r²SCAN predicts that a (10-10)-oriented YbAuIn surface [P-62m] (6.7 Å thick film) has a surface formation energy of 1.1 J m⁻².

r²SCAN+D3(BJ) predicts that a free-standing 2D crystal of ordered Hf0.25Zr0.25Ti0.5Se2 [C2/m] (1-layer-thick film) has an average nearest-neighbor distance ⟨dNN⟩ of 2.591 Å, a geometric thickness (center to center of the outermost atoms) of 3.123 Å, a unit-cell edge length a of 7.337 Å and a lattice parameter b of 12.71 Å.

HSE predicts that O_N in rhombohedral boron nitride (1 out of 32) has a calculated largest gap near EF of 5.044 eV and a calculated ε(lowest unoccupied) − ε(highest occupied) of 0.000 eV. As measured, undoped BN (3-layer polytype, R3m) has an optical gap of 5.95 eV (8 K, micro-photoluminescence).

GGA-PBEsol predicts that ScPt5Ge [P4/mmm] has a calculated bandgap energy of 0.0 eV.

HSE predicts that the (11-20) surface of NiAs-type MgTe [P63/mmc] (12.5 Å film) has a calculated bandgap energy of 2.4 eV. Experiment gives bulk MgTe (phase not stated) a band gap of 3.5 eV (approximate value).

LDA gives neutral V_O in KPO2H2 [C2/c] (24-atom host supercell) a calculated largest gap near EF of 3.304 eV and a calculated ε(lowest unoccupied) − ε(highest occupied) of 3.304 eV.

r²SCAN predicts that a (10-10)-oriented MgCd3Zn2S6 surface [P31m] (12.0 Å thick film) has a surface formation energy of 0.4 J m⁻².

optB88-vdW gives a slab cut parallel to the (11-20) plane of BaZnGe (~9 Å thick, outermost Ba replaced by Ca) an EA of 3.6 eV.

GGA-PBEsol predicts that MgBeGe2P3Sb [P1] (remark: doubtful) has a direction-averaged optical dielectric constant of 13.15 and a long-wavelength index of refraction (isotropic average) of 3.626.

GGA-PBEsol predicts that a (001)-oriented YWN3 surface [Cmcm] (6.0 Å thick film) has a surface formation energy of 1.1 J m⁻².

mTASK predicts that ordered Rb4PtAs0.5P1.5 [Cm] has a mean density of states in a window of roughly ±0.4 eV centred on EF of 0.777 states/eV per atom.

r²SCAN+D3(BJ) gives Zr2TaS6 [C2/m] a unit-cell edge length a of 13.29 Å, a lattice parameter b of 3.548 Å, a lattice parameter c of 8.513 Å, a density ρ of 4.779 g/cm³, an average nearest-neighbor distance ⟨dNN⟩ of 2.501 Å and an angle between the a and c axes of the conventional cell of 105.8 deg.

HSE06+D3 gives Ca2CdI6 [P-31m] a calculated Eg (direct) of 3.595 eV.

GGA-PBEsol predicts that C_N (next to 3 Al and 3 In) in ordered Sc0.5In0.25Al0.25N [R3m] (1 out of 16) (remark: doubtful: the cell isn't fully relaxed) has a total magnetic moment per cell of 0.651 μ_B and a maximum local spin moment of 0.216 μ_B.

WC predicts that the (11-20) surface of Sc2TeSe [P-6m2] (7.7 Å film) has a calculated bandgap energy of 0.0 eV.

HISS predicts that Ga_Be in K2SrBe2F8 [R-3m] (1 out of 8) has a calculated largest gap near EF of 6.081 eV, a calculated ε(lowest unoccupied) − ε(highest occupied) of 2.772 eV and a total magnetic moment per cell of 1 μ_B.